The (0001) surface plane of α-gallium oxide (6.8 Å film) was studied in HSE06@PBE, where its calculated band-gap energy equals 4.52 eV. Measurements on bulk Ga2O3 (α, corundum, R-3c) find a band gap of 5.1 eV.
A (10-10) film of CdO (about 12 Å thick, with Cu for the outermost Cd) was studied in DFT (r2SCAN), where its calculated band-gap energy equals 0.00 eV.
The (11-20) surface plane of Al2NP (P3m1, no. 156) (3.5 Å film) was studied in DFT-PBEsol, where its calculated band-gap energy equals 2.61 eV.
The (110) surface plane of silver (Ag) (Fm-3m, no. 225) (7.2 Å film) was studied in DFT-PBE, where its calculated band-gap energy equals 0.00 eV. Experiment gives bulk Ag (Fm-3m) a band gap of 0 eV (a metal, no gap).
Within DFT-PBEsol, a (010)-cut slab of tantalum pentoxide (Ta2O5) (about 13 Å thick) is found to have a calculated band-gap energy of 0.92 eV.
Within DFT-PBE, the (100) surface plane of TiTaAl4 (P2/m, no. 10) (6.0 Å film) is found to have a calculated band-gap energy of 0.00 eV.
The (11-20) surface plane of theta-tantalum nitride (P-6m2, no. 187) (10.2 Å film) was studied in LDA (VWN), where its calculated band-gap energy equals 0.00 eV. In experiments on bulk TaN (ε, hexagonal, P-62m), the band gap is 0 eV (a metal, no gap).
Co4SbAs3S4 (R3) was studied in hybrid DFT (HSE06), where its calculated band-gap energy equals 1.52 eV.
BaGa2As2 (P21/c, no. 14) was studied in HSE06@PBE, where its calculated band-gap energy equals 1.77 eV.
A (110)-cut slab of LaAu (about 10 Å thick, with Sc for the outermost La) was studied in PBEsol+SOC, where its calculated band-gap energy equals 0.00 eV.
Within hybrid DFT (HSE06), a (10-10) film of GaAl5N6 (about 9 Å thick ({11-20} on the underlying hexagonal axes), with In for the outermost Al) is found to have a calculated band-gap energy of 2.19 eV.
Within PBE+D3(BJ), the (110) surface plane of face-centered cubic cesium (13.4 Å film) is found to have a calculated band-gap energy of 0.00 eV. In experiments on bulk Cs (bcc, Im-3m), the band gap is 0 eV (a metal, no gap).
Within HSE06@PBE, β-germanium nitride (P63/m, no. 176) is found to have a calculated band-gap energy of 3.61 eV.
Within PBE+D3, Li4Sn3GeN4O4 (P1, no. 1) is found to have a calculated band-gap energy of 1.95 eV.
Within PBE0@PBE, Ga3PAs2 (P3m1, no. 156) is found to have a calculated band-gap energy of 2.36 eV.
Ga4PAs2Sb (Cm) was studied in r2SCAN+D3(BJ), where its calculated band-gap energy equals 0.15 eV.
The (010) surface plane of InGaAsSb (Pmm2, no. 25) (19.8 Å film) was studied in DFT-PBE, where its calculated band-gap energy equals 0.00 eV.
The (11-20) surface plane of Mg2Zn3S5 (R3m, no. 160) (7.7 Å film) was studied in WC, where its calculated band-gap energy equals 3.07 eV.
Within HSE06@PBE, MgZn5O6 (P31m) is found to have a calculated band-gap energy of 2.86 eV.
Within mBJ, Li2TaNbO6 (R3) is found to have a calculated band-gap energy of 4.43 eV.
Within hybrid DFT (HSE06), the (11-20) surface plane of ilmenite-type magnesium metastannate (R-3, no. 148) (7.9 Å film) is found to have a calculated band-gap energy of 2.88 eV. When MgSnO3 (phase not stated) is measured, the optical gap is 3.38 eV (film, direct allowed, spray-deposited from 1:1 Mg:Sn solution, annealed at 500 C, Tauc plot).
Within HSE06@PBE, Ga4Te2SeS (P3m1, no. 156) is found to have a calculated band-gap energy of 0.62 eV.
A free-standing 2D crystal of Sn4Se3S5 (Cm, no. 8) (2 layers) was studied in PBE+D3(BJ), where its calculated band-gap energy equals 0.92 eV. In experiments on bulk SnS1.25Se0.75 (alloy, P-3m1), the optical gap is 1.71 eV (300 K, piezoreflectance).
Within HSE06@PBE, the (010) surface of BiSb3Se2Te4 (Cm) (4.2 Å film) is found to have a calculated band-gap energy of 1.92 eV.
The (11-20) surface plane of Zn2SSe (P3m1, no. 156) (5.8 Å film) was studied in HSE06@PBE, where its calculated band-gap energy equals 3.54 eV.
Within DFT-PBEsol, the (0001) surface plane of 4H-germanium (P63/mmc, no. 194) (20.0 Å film, hydrogen-capped) is found to have a calculated band-gap energy of 0.00 eV.
Within HSE06@PBE, Al5P4As (I-4) is found to have a calculated band-gap energy of 2.28 eV.
The (100) surface plane of Li3Cl2I (I4/mmm, no. 139) (11.6 Å film) was studied in DFT-PBEsol, where its calculated band-gap energy equals 3.23 eV.
Within hybrid DFT (HSE06), the (110) surface plane of half-Heusler yttrium platinum antimonide (11.5 Å film) (remark: doubtful: the step to a band edge, which was taken from another method's bands, may not hold here) is found to have a calculated band-gap energy of 0.00 eV. When bulk YPtSb (F-43m) is measured, the band gap is 0.16 eV (high-temperature resistivity).
Within HSE06@PBE, BaSrHf2O6 (Fm-3m) is found to have a calculated band-gap energy of 5.46 eV.
Within HSE06@PBE, the (11-20) surface plane of GaAlO3 (R-3, no. 148) (4.9 Å film) is found to have a calculated band-gap energy of 3.81 eV. When GaAlO3 (alloy, R-3c) is measured, the band gap is 6.45 eV (film, XPS energy-loss onset).
The (11-20) surface plane of HgZnTe2 (P3m1, no. 156) (6.8 Å film) was studied in HSEsol, where its calculated band-gap energy equals 2.10 eV.